Calculations on CuO<sub>4</sub>Re (I-4) with GGA-PBEsol yield an atomic volume of 25.4 A^3/atom.
Calculations on Rh2O3(II)-type Fe2O3 (Pbcn) with r²SCAN+U yield an atomic volume of 9.9 A^3/atom. Experiment gives Fe2O3 (R-3c) a volume of 10.04 Å³/atom (diffraction).
Calculations on Sc4IrPt6Ga6 (Im-3m) with r²SCAN yield a crystal density of 11.73 g/cc, a decomposition energy (negative if stable) of -10 meV atom⁻¹, a cohesive energy per atom of 5.44 eV per atom and a total density of states (TDOS) at E<sub>F</sub> of 0.47 per eV per atom.
Calculations on D022 MoNi<sub>3</sub> (I4/mmm) with r²SCAN yield a net spin moment of 0.00 μB/atom.
Calculations on LiMgCo2H6 (P4/mmm) with r²SCAN yield a formation energy of -0.22 eV per atom.
Calculations on CoF3 (C2/c) with r²SCAN+U yield a maximum local magnetic moment of 3.10 μ_B and a ferromagnetic stabilization energy relative to the lowest competing magnetic order of -129.1 meV per magnetic atom. When CoF3 (R-3c) is measured, the ordered moment is 4.4 μB (for Co, 4.2 K).
With r²SCAN+U, we obtain for CoKO<sub>2</sub> (P4/mmm) (remark: the magnetic order is undecided) a maximum local magnetic moment of 2.56 μ_B, a μ<sub>0M</sub> of 0.65 T, a magnitude of the spin polarization at the Fermi level of 23 % and a ferromagnetic stabilization energy relative to the lowest competing magnetic order of 2 meV per magnetic atom.
With r²SCANh, we obtain for TlVCl3 (P63/mmc) a crystal density of 4.74 g/cc.
With r²SCAN, we obtain for ordered Ba<sub>0.5</sub>Sr<sub>0.5</sub>CrO<sub>2</sub> (P4/mmm) a net spin moment of 0.00 μB/atom.
Calculations on AlNbO<sub>6</sub>Ra<sub>2</sub> (Fm-3m) with HSE yield a calculated band gap E<sub>g</sub> of 4.45 eV.
With r²SCAN+rVV10, we obtain for ordered Cs<sub>0.5</sub>K<sub>0.5</sub>Au (Fm-3m) a shear modulus of 8 GPa and a Young's modulus of 20 GPa.
With r²SCAN+U, we obtain for F<sub>6</sub>ScY (Fm-3m) a formation energy of -4.33 eV per atom.
With r²SCAN+rVV10 (on a learned potential's structures, which DFT didn't relax again where its forces were small, with any size correction from that potential's own relaxations), we obtain for GaI<sub>3</sub>Li (P-31m) (ion: Li, by: vacancy, directions: 1) a Li migration energy E<sub>m</sub> (vacancy mechanism) of 0.27 eV.
Calculations on MnCrS2 (C2/m) with r²SCAN yield a formation energy of -0.95 eV per atom.
Calculations on CsBiHf2O6 (Pmc21) (compare: mixture) with GGA-PBE yield a volume per atom (PBE) of 15.40 A^3/atom and a ΔE<sub>f</sub> (PBE) of -2.567 eV per atom.
With r²SCAN, we obtain for HgO<sub>6</sub>Sr<sub>2</sub>W (P2<sub>1</sub>/c) a crystal density of 7.67 g/cc, a decomposition energy (negative if stable) of 71 meV atom⁻¹ and a cohesive energy per atom of 5.31 eV per atom.